We ran PET-OMat-S+D3(BJ) (machine-learned potential) on rutile-type ZrO2 (+2.4% biaxial strain parallel to (100)) and found that its energy relative to the unstrained cell is 12.26 meV/atom and its mean in-plane stress, positive in tension is 6.364 GPa. When B20 RuGe (-2% biaxial strain parallel to (111)) is calculated with DFT (PBE), the energy relative to the unstrained cell is 14.33 meV/atom and the mean in-plane stress, positive in tension is -7.701 GPa. We ran PBE+D3(BJ) on ScSbSe2Te (R3m, #160) ((0001) in-plane biaxial strain of +1.6%, no out-of-plane cell relaxation) and found that its mean distance to the nearest neighbour is 2.832 Å, its shortest distance from Se to its first shell of neighbours is 2.652 Å and its longest distance from Se to its first shell of neighbours is 2.984 Å. When a freestanding sheet of InS is calculated with PET-OMAD-S+D3(BJ) (machine-learned potential), the lowest optical phonon at the zone centre (negative if imaginary) is 35.61 cm⁻¹. When CdSn5S6 (Cmm2) is calculated with rev-vdW-DF2, the volume is 25 Å³/atom. We ran optB88-vdW on LaLuAl2O6 (R3, #146) (+1% biaxial strain parallel to (0001)) (remark: doubtful) and found that its hole mass (harmonic mean over directions) is 0.996 m_e. When a freestanding sheet of CuI (-1.5% in-plane uniaxial strain perpendicular to the shortest lattice vector) is calculated with DFT (PBE), the calculated smallest direct gap is 2.039 eV. When Li2TaTe2 (P-4m2, #115) is calculated with PET-OMat-S (machine-learned potential) (remark: doubtful: it relaxed to a cell whose proportions differ from the given one's by over 8%), the energy of formation is -0.2 eV/atom. When AgTaO3 (R-3c, #167) is calculated with DFT (PBEsol), the volume is 12 Å³/atom. Measurements on AgTaO3 (R3c) find a volume of 12.10 Å³/atom (diffraction). We ran rev-vdW-DF2 on Pd2Se3S (P21) and found that its volume is 21 Å³/atom. When GaAl2P2As (Cm) (+3% biaxial strain in the (001) plane) is calculated with SevenNet-0 (machine-learned potential), the energy relative to the unstrained cell is 16.87 meV/atom and the mean in-plane stress, positive in tension is 4.048 GPa. We ran WC on Rh3Si2 (P-3m1, #164) (+2% biaxial strain parallel to (0001)) and found that its density of states within about 0.2 eV of the Fermi level is 0.241 states/eV per atom.